Calculated properties

[r2SCAN] tetragonal WNi [#123]: volume per atom = 13.1 Å3/atom
[HSE06] orthorhombic distrontium cuprate [#71], biaxially strained by -2% in the (010) plane: calculated Eg = 0.00 eV [experiment: unstrained Sr2CuO3 (single-chain cuprate, Immm): band gap = 1.5 eV]
[MACE-MPA-0 (machine-learned potential)] LaMnSbO6 [P312]: single-crystal elastic constant C44 = 54.39 GPa, VRH Poisson's ratio = 0.321, longitudinal wave velocity of the polycrystalline aggregate = 6.073 km s⁻¹, polycrystalline shear wave velocity = 3.121 km s⁻¹, ΘD (elastic) = 437.4 K
[PET-OMat-S (machine-learned potential)] tetragonal VMn2 [#139]: shear modulus (VRH average) = 99.47 GPa, Hill Young's modulus EH = 254.4 GPa, single-crystal elastic constant C11 = 336.2 GPa, single-crystal elastic constant C12 = 123.2 GPa, single-crystal elastic constant C13 = 114.7 GPa, single-crystal elastic constant C33 = 346.3 GPa